Simulation summary

Within HSE06, Mg2La8Ag4ZnCu in P2/m is found to have a ΔEf of -0.2 eV per atom.
MgPt2Si2 in C2/m was studied in MACE-MPA-0 (machine-learned potential), where its ΔEf equals -0.7 eV per atom.
Within SevenNet-0+D3(BJ) (machine-learned potential), Ba2BiSbO6 in C2/m is found to have a ΔEf of -2.2 eV per atom.
Within PBEsol, Cd8La2LiZn in Pmm2 is found to have a ΔEf of -0.2 eV per atom.
Within SevenNet-l3i5 (machine-learned potential), Ru3Pt2Ni in Cm is found to have a ΔEf of 0.0 eV per atom.
Within r²SCAN, Co3B in Pnma is found to have a ΔEf of -0.1 eV per atom.
MgCd3Pt6Si2 in R3m was studied in SevenNet-0 (machine-learned potential), where its ΔEf equals -0.6 eV per atom.
Within PET-OMat-S+D3(BJ) (machine-learned potential), Cd2Si2SbPAs2 in C2 is found to have a ΔEf of 0.0 eV per atom.
Zr6FeCo5 in Cmmm was studied in PBEsol, where its ΔEf equals -0.3 eV per atom.
ZrNb5Au2 in P-4m2 was studied in LDA (remark: doubtful: it includes the strain energy of another functional's geometry), where its ΔEf equals -0.2 eV per atom.
Within PBEsol, In3Ga3P2Sb2As2 in C2 is found to have a ΔEf of -0.2 eV per atom.
In experiments on Cu3Zn (phase not stated), the formation enthalpy is -30.1 kJ/mol (298 K). L12 Cu3Zn was studied in PBEsol, where its ΔEf equals -0.1 eV per atom.
Within r²SCAN, SrScPt2Ga2 in P-3m1 is found to have a ΔEf of -1.1 eV per atom.
Ti6MoWFe4 in I4/mmm was studied in r²SCAN, where its ΔEf equals -0.1 eV per atom.
Within SOGGA, Sc6Sn2S in P-3m1 is found to have a ΔEf of -0.8 eV per atom.
Within GAM, Sc5Bi4Te in I4/m (remark: doubtful: it includes the strain energy of another functional's geometry) is found to have a ΔEf of -0.2 eV per atom.
Within HSE06, Ca4Ag16Bi3Sb in P-43m is found to have a ΔEf of -0.3 eV per atom.
La3In2Ga2 in C2/m was studied in HSE06 (remark: doubtful: it includes the strain energy of another functional's geometry), where its ΔEf equals -0.7 eV per atom.
Within PBEsol, Ca3Cu2Ga9 in Immm is found to have a ΔEf of -0.4 eV per atom.
Rh2InSn in I4/mmm was studied in SCAN+rVV10, where its ΔEf equals -0.4 eV per atom.
Within PBEsol, LiZrCu2Au2 in Imm2 is found to have a ΔEf of -0.2 eV per atom.
ZrTa5Mo6 in Immm was studied in HSE06 (remark: doubtful: it includes the strain energy of another functional's geometry), where its ΔEf equals -0.1 eV per atom.
Within TM, Ga8Al3 in C2/m (remark: doubtful: it includes the strain energy of another functional's geometry) is found to have a ΔEf of 0.0 eV per atom.
When LiPF6 (R-3) is measured, the formation enthalpy is -2.975 eV/atom (298.15 K). Within r2SCAN+D4, LiPF6 in Fm-3m is found to have a ΔEf of -3.0 eV per atom.
Within HSE06, Mg2Cd2AsSe2I in P1 is found to have a ΔEf of -0.8 eV per atom.
Within r²SCAN, NbCr in Pm-3m is found to have a ΔEf of 0.2 eV per atom.
Within PET-OMat-S (machine-learned potential), Ta3W2Ru in P4/mmm is found to have a ΔEf of -0.2 eV per atom.
Within LDA, a 2D sheet of VNi2Te3 in P2_1/m (1 monolayer) (remark: doubtful: it includes the strain energy of another functional's geometry) is found to have a ΔEf of -0.1 eV per atom.
Mn23C6 in Fm-3m was studied in PBEsol (remark: doubtful), where its ΔEf equals -0.2 eV per atom.
Within r²SCAN, Cu2Sn3 in P63/mmc is found to have a ΔEf of 0.1 eV per atom.
Sc2SbS in R3m was studied in PBEsol, where its ΔEf equals -1.4 eV per atom.
Within PBEsol, Sr2HfZrO6 in I4/m is found to have a ΔEf of -3.5 eV per atom.